Calculated properties

Within DFT-HSE06, tetragonal Ag$_{2}$BaO$_{4}$ (space group I4$_{1}$/a) is found to have an ion-clamped dielectric constant of 6.28, a refractive index n of 2.51, a birefringence magnitude of 0.525, a reflectivity below the band gap of 0.184 and a high-frequency polarizability α$_{∞}$ of 16.1 Å³ per formula unit.

trigonal CaMg$_{2}$P$_{2}$O$_{8}$ (space group P$\bar{3}$) was studied in DFT-r2SCAN, where its ion-clamped dielectric constant equals 2.40, its ε$_{ion}$ equals 4.31, its refractive index n equals 1.55, its birefringence magnitude equals 0.001, its reflectivity below the band gap equals 0.047 and its high-frequency polarizability α$_{∞}$ equals 13.2 Å³ per formula unit.

Within DFT-HSE06, HoBi2O4Cl (space group P4/mmm) is found to have an ion-clamped dielectric constant of 4.85, a refractive index n of 2.20, a birefringence magnitude of 0.141, a reflectivity below the band gap of 0.141 and a high-frequency polarizability α$_{∞}$ of 17.8 Å³ per formula unit.

Within DFT-HSE06, hexagonal yttrium fluoride (space group P6$_{3}$cm) is found to have an ion-clamped dielectric constant of 2.56, a refractive index n of 1.60, a birefringence magnitude of 0.008, a reflectivity below the band gap of 0.053 and a high-frequency polarizability α$_{∞}$ of 3.74 Å³ per formula unit. Experiment gives YF3 (Pnma) an electronic permittivity of 2.453 (along c, 295 K, polarized infrared reflectance) and a refractive index of 1.46 (at 2500 nm).

51R-silicon carbide was studied in DFT-HSE06, where its ion-clamped dielectric constant equals 6.44, its refractive index n equals 2.54, its birefringence magnitude equals 0.050, its reflectivity below the band gap equals 0.189 and its high-frequency polarizability α$_{∞}$ equals 3.18 Å³ per formula unit. In the lab, SiC (hexagonal (moissanite), P63mc) shows a refractive index of 2.65 (single crystal). In the lab, SiC (moissanite, P63mc) shows a size of the birefringence of 0.043 (synthetic). In the lab, SiC (α) shows an electronic permittivity of 6.7 (from n squared).

Within r²SCAN and r²SCAN+rVV10, monoclinic CaN$_{3}$H$_{13}$B$_{2}$ (space group P2$_{1}$/c) is found to have an ion-clamped dielectric constant of 2.63, an ε$_{ion}$ of 2.96, a refractive index n of 1.62, a birefringence magnitude of 0.021, a reflectivity below the band gap of 0.056 and a high-frequency polarizability α$_{∞}$ of 13.1 Å³ per formula unit.

monoclinic zinc hydrogen sulfate (space group P2$_{1}$/c) was studied in DFT-r2SCAN, where its ion-clamped dielectric constant equals 2.50, its ε$_{ion}$ equals 3.37, its refractive index n equals 1.58, its birefringence magnitude equals 0.060, its reflectivity below the band gap equals 0.051 and its high-frequency polarizability α$_{∞}$ equals 11.5 Å³ per formula unit.

Within DFT-HSE06, rhombohedral Ni$_{4}$ZnO$_{8}$ (space group R$\bar{3}$m) is found to have an ion-clamped dielectric constant of 6.77, a refractive index n of 2.60, a birefringence magnitude of 1.006, a reflectivity below the band gap of 0.198 and a high-frequency polarizability α$_{∞}$ of 21.5 Å³ per formula unit.